DFT results

| crystal | symmetry | case | functional | remark | result | measured |
|---|---|---|---|---|---|---|
| tetragonal cadmium phosphide | - | using the r²SCAN-relaxed structure | G0W0@HSE06 | - | calculated energy gap 0.61 eV | band gap = 0.55 eV (tetragonal, low (cryogenic) temperature) |
| LiSrAl3N4 | P-1 | - | revPBE | - | E_form -1.01 eV atom⁻¹ | - |
| cubic Eu (europium) | Im3̄m | - | DFT-PBEsol | - | bulk modulus 16 GPa | Eu (bcc, Im-3m): bulk modulus = 8.3 GPa (300 K) |
| B1 potassium iodide | - | - | AM05 | without LO-TO splitting | highest phonon wavenumber at q = 0 (without LO–TO splitting) 85 cm-1 | KI (Fm-3m): highest zone-centre phonon = 101 cm⁻¹ (film, far-infrared transmission) |